According to PBEsol, CrNbCSi (R3m) (biaxial ε∥ = -1%, (0001) plane) has a net moment of 0.1 μB/atom. At the PBE level, MnAs2P2 (C2/c) shows a net moment of 0.2 μB/atom. According to PBEsol, Co3Cu2 (P-3m1) (+1.2% strain applied along the [0001] axis) has a net moment of 0.9 μB/atom. At the PBE+U level, LiCrGeO4 (Pnma) shows a net moment of 0.4 μB/atom. At the PBE level, RuNi2Ga (Fm-3m) shows a net moment of 0.3 μB/atom. At the LDA level, alpha-cobalt (P6_3/mmc) shows a net moment of 1.6 μB/atom. In the lab, it shows a saturation moment per atom of 1.715 μB (single crystal, Magnetic balance from -183 degC up). At the PBEsol level, Co3Pd (Imm2) (-3% strain applied along the [100] axis) shows a net moment of 1.4 μB/atom. At the PBE level, CuCr2S4 (Fd-3m) shows a net moment of 0.7 μB/atom. In the lab, it shows a saturation moment per atom of 0.6571 μB (polycrystal, 4.2 K, pendulum magnetometer). According to r2SCAN, FePtNi2 (Pmmm) (biaxial ε∥ = +1.6%, (001) plane) has a net moment of 1.2 μB/atom. According to PBE, Ba2HgFeS4 (P4/mmm) (biaxial ε∥ = -1%, (110) plane) has a net moment of 0.4 μB/atom. At the PBEsol level, Co3Sn2S2 (R-3m) (biaxial ε∥ = -0.5%, (0001) plane) shows a net moment of 0.1 μB/atom. Measurements on unstrained Co3Sn2S2 (shandite, R-3m) find a saturation moment per atom of 0.13 μB. At the PBE level, MnNbP2 (P-3m1) shows a net moment of 0.5 μB/atom. At the PBEsol level, FePt2Ni (P4/mmm) (biaxial ε∥ = +2%, (110) plane) shows a net moment of 1.2 μB/atom. At the r2SCAN level, B2 NiMn (Pm-3m) shows a net moment of 2.4 μB/atom. According to r2SCAN, Li4Ni3TeO8 (R-3m) has a net moment of 0.4 μB/atom. According to r2SCAN, NiO (F-43m) (on the lattice of ZnO) has a net moment of 1.0 μB/atom. At the PBE level, SrZrFe4 (F-43m) (ferromagnetic order) shows a net moment of 1.2 μB/atom. According to r2SCAN, VWO5 (I4mm) (remark: doubtful) has a net moment of 0.1 μB/atom. At the PBE level, MnPtTe2 (Pmma) shows a net moment of 0.8 μB/atom. According to HSE06, Sr2Fe2O5 (P4/mmm) has a net moment of 0.9 μB/atom. According to PBEsol, MnFePd3Ni3 (Amm2) (biaxial ε∥ = +1.5%, (001) plane) has a net moment of 1.2 μB/atom. According to vdW-DF-cx, ordered W0.5Mo0.5CoAl2 (Pmm2) (remark: not the ground state) has a net moment of 0.1 μB/atom. According to PBE+U, SrLa2Fe2O7 (I4mm) has a net moment of 0.0 μB/atom. According to r2SCAN, Cs3Cd2CoF9 (Amm2) has a net moment of 0.2 μB/atom.